Simulation summary

compound  space group  case  theory  remark  result  measured
monoclinic ordered W0.5Mo0.5SeTe  P2_1/m  +1.6% biaxial strain in the (001) plane  PBE+D3(BJ)  -  longest Se bond length in the first coordination shell 2.693 Å; relative change in the (001) interplanar spacing -2.178 %  -
rhombohedral In5AlN6  R3  -3.6% biaxial strain in the (0001) plane, other dimensions held  HSE06@PBE  -  calculated direct gap Eg,dir 1.269 eV  -
trigonal ordered MgS0.5Te0.5  P3m1  -  GW (G0W0 from PBE)  -  calculated electronic band gap 2.87 eV  -
trigonal zinc silicon nitride  P3m1  -  DFT (PBE)  doubtful: it includes the strain energy of another functional's geometry  formation energy per atom -0.44 eV/atom  -
rhombohedral Ge9C  R3m  -  GFN1-xTB (tight binding)  -  D(E) averaged from about 0.2 eV below to about 0.2 eV above EF 0.117 states/eV per atom; c11 90.74 GPa; c12 113.1 GPa; c13 56.91 GPa; c33 146.3 GPa; c44 23.41 GPa  -
hexagonal cesium manganese triiodide  P6_3/mmc  +1% biaxial strain in the (0001) plane  r2SCAN meta-GGA  -  a 8.368 Å; lattice constant c 6.926 Å; density 4.495 g/cm^3; average distance from each atom to its closest neighbor 3.167 Å; distance from manganese to the closest atom in its first coordination shell 2.912 Å; longest Mn bond length in the first coordination shell 2.912 Å  unstrained CsMnI3 (P63/mmc): a = 8.18, c = 6.95 Å (single crystal, X-ray diffraction)
orthorhombic RbCu2CoO3  Pnma  -  r2SCAN meta-GGA  -  magnetic moment 0.57 μB/atom  -
cubic perovskite barium lead oxide  -  -  DFT-LDA  -  shear modulus (VRH average) 71.90 GPa; Hill Young's modulus EH 181.8 GPa; c11 253.8 GPa; c12 65.86 GPa; c44 60.05 GPa; ν (Hill average) 0.264  -
theta-tantalum(III) nitride  -  -1.5% biaxial strain in the (0001) plane  PET-MAD-S 1.6 (machine-learned potential)  -  average volume per atom 10.4 Å³ per atom  unstrained TaN (P-6m2): volume = 10.78 Å³/atom (diffraction)
LiGa2  Fm-3m  -  PET-OMAD-S (machine-learned potential)  -  average volume per atom 16.7 Å³ per atom  -
tetragonal ordered Hf0.5Zr0.5O2  I4_1/a  +3% biaxial strain in the (001) plane  DFT (PBEsol)  -  a 5.200 Å; lattice constant c 10.20 Å; density 8.038 g/cm^3; average distance from each atom to its closest neighbor 2.085 Å; distance from hafnium to the closest atom in its first coordination shell 2.081 Å; longest Hf bond length in the first coordination shell 2.081 Å  -
orthorhombic LiYInP2  Pmmm  -  PET-OMAD-S (machine-learned potential)  -  average volume per atom 18.6 Å³ per atom  -
tetragonal Ti2RuCu  P4/mmm  -  WC  -  D(E) averaged from about 0.2 eV below to about 0.2 eV above EF 0.962 states/eV per atom; average Fermi velocity 2.640 10⁵ m/s  -
CdPTe3  C2/m  -  PET-OMAD-S+D3(BJ) (machine-learned potential)  -  lowest zone-center optical phonon frequency (negative if imaginary) -34.58 cm-1  -
orthorhombic Hf2Au3Ga3  Amm2  -  RPBE  -  formation energy per atom -0.35 eV/atom  -
monoclinic ordered AlTa0.5Nb0.5Se4  C2/m  -  SevenNet-0 (machine-learned potential)  -  formation energy per atom -0.64 eV/atom  -
rhombohedral TiSiC2  R3m  -  PET-OMat-S (machine-learned potential)  without LO-TO splitting  top zone-centre optical mode 734 cm-1  -
cubic manganese diselenide  Pa-3  +1% biaxial strain in the (001) plane  DFT (PBEsol)  not the ground state  calculated electronic band gap 0.00 eV  -
β-WB  Cmcm  -  rev-vdW-DF2  -  calculated electronic band gap 0.00 eV  band gap = 0 eV (β, orthorhombic Bf CrB-type, metallic, no gap)
stannite-type copper zinc tin selenide  -  -  RPBE  -  calculated electronic band gap 0.00 eV  Cu2ZnSnSe4 (tetragonal (kesterite or stannite), I-4): band gap = 0.95 eV (300 K, spectroscopic ellipsometry)
monoclinic PtPdMg2  C2/m  -  DFT (PBEsol)  -  D(E) averaged from about 0.2 eV below to about 0.2 eV above EF 0.404 states/eV per atom; average Fermi velocity 7.247 10⁵ m/s  -
monoclinic ordered Sn0.5Ge0.5O2  P2_1/c  +3% biaxial strain in the (001) plane, other dimensions held  DFT (PBE)  -  avg. in-plane stress (+ = tension) 9.661 GPa  -
cubic Ge7C  P-43m  -  DFT (PBE)  -  D(E) averaged from about 0.2 eV below to about 0.2 eV above EF 0.092 states/eV per atom  -
orthorhombic Li12Mn4SO11  Amm2  -  PBE+U  not the ground state  magnetic moment 0.57 μB/atom  -